We ran HSE03 on the (11-20) facet of Zr₄GeC₂As [P-6m2] (6.7 Å slab) and found that its work function is 3.21 eV.
We ran DFT-PBEsol on the (11-20) facet of HfZr₃Sb₂P₂ [P3m1] (5.7 Å slab) and found that its work function is 4.15 eV.
When the (010) facet of CaIrO₄ [P2₁/c] (10.3 Å slab) is calculated with DFT (LDA) (remark: doubtful), the work function is 5.29 eV.
We ran hybrid DFT (HSE06) on the (010) facet of IrSi [P2₁/c] (15.9 Å slab) and found that its work function is 4.75 eV. Experiment gives IrSi (Pnma) a work function of 5.08 eV (photoemission in UHV).
When the (001) facet of AgSn₂Bi [Cmcm] (12.8 Å slab) is calculated with hybrid DFT (HSE06), the work function is 4.17 eV.
We ran v2-sregTM on the (100) facet of TiTaMo₄ [Cmmm] (4.4 Å slab) and found that its work function is 4.56 eV.
When the (100) facet of La₃Pt₃Ni [Imm2] (8.1 Å slab) is calculated with hybrid DFT (HSE06), the work function is 3.09 eV.
When the (10-10) surface of MnAl6Si2 [P-62m] (5.9 Å film) is calculated with DFT (LDA), the work function is 4.26 eV.
When the (001) facet of YSc₂Te₄ [C2/m] (6.4 Å slab) is calculated with DFT (LDA), the work function is 5.06 eV.
When the (110) facet of Ta₂WMo [P4/mmm] (6.8 Å slab) is calculated with DFT-PBEsol, the work function is 4.81 eV.
When the (10-10) surface of Y3Ni2CuAl3 [P-62m] (12.1 Å film) is calculated with hybrid DFT (HSE06), the work function is 2.92 eV.
We ran r2SCAN+D4 on the (100) facet of Sr₂Ag₂In [C2/c] (5.1 Å slab) and found that its work function is 2.40 eV.
We ran HISS on the (010) facet of Ca₃Sc₂HfAs₆ [C2/m] (17.7 Å slab) (remark: doubtful: this k-mesh is coarse for a metal) and found that its work function is 4.46 eV.
We ran r2SCAN+SOC on the (001) surface of Pt2Au3Ag2 [C2/m] (17.0 Å film) and found that its work function is 4.88 eV.
When the (010) surface of Nb2Ni2GeSi [Pmc21] (14.2 Å film) is calculated with DFT-PBEsol, the work function is 4.18 eV.
When the (110) facet of TiHfCN [P4/mmm] (11.0 Å slab) is calculated with BLYP, the work function is 2.55 eV.
We ran HSEsol on the (001) surface of Pd8AgZn2 [Immm] (11.9 Å film) and found that its work function is 5.04 eV.
We ran hybrid DFT (HSE06) on the (100) surface of In2Sn5 [Immm] (5.0 Å film) and found that its work function is 4.05 eV.
We ran HISS on a (110) film of Ti2CO (about 8 Å thick) (remark: doubtful: this k-mesh is coarse for a metal) and found that its work function is 3.11 eV.
When the (110) facet of Fe₃Al₂B₂ [Cmmm] (11.4 Å slab) is calculated with HISS (remark: doubtful), the work function is 4.33 eV.
When the (001) facet of Hf₂CrN₃ [Immm] (18.4 Å slab) is calculated with DFT (r2SCAN), the work function is 3.79 eV.
We ran DFT (LDA) on the (110) facet of Sn₄BiTe₅ [I4/m] (7.0 Å slab) and found that its work function is 4.00 eV.
We ran r2SCAN+rVV10 on a gallium-on-silicon substitution in a sheet of SiS₂ (Ga doping level: 11.1%) and found that its work function is 6.59 eV.
When a slab cut parallel to the (110) plane of Au₃In₃Sn₂ (t_film ≈ 10 Å, surface ∥ parent {110}_tet) is calculated with hybrid DFT (HSE06), the work function is 4.34 eV.
We ran DFT (r2SCAN) on the (10-10) facet of Sc₃IrRh₂Sn₃ [P-62m] (6.4 Å slab) and found that its work function is 3.93 eV.
When the (010) facet of La₆NSe₃S₂ [C2/m] (18.4 Å slab) is calculated with DFT (r2SCAN), the work function is 2.51 eV.
We ran r2SCAN+SOC on the (10-11) facet of Ag₃Te [P6₃/mmc] (10.6 Å slab) and found that its work function is 4.54 eV.
We ran vdW-DF2 on the (110) facet of Mg₄AgGa₅ [P4/mmm] (8.4 Å slab) and found that its work function is 4.17 eV.
We ran hybrid DFT (HSE06) on the (110) surface of Ni3CuAl2 [P4/mmm] (8.2 Å film) and found that its work function is 4.74 eV.
When the (110) facet of YNiCu [Pmma] (9.4 Å slab) is calculated with WC, the work function is 2.90 eV.
We ran DFT (r2SCAN) on the (11-20) facet of Y₂SnN [P6₃/mmc] (8.7 Å slab) and found that its work function is 2.98 eV.
We ran AM05 on a slab cut parallel to the (100) plane of RuRh₃ (approximately 8 Å thick, with Os on the outermost Ru sites) and found that its work function is 5.03 eV.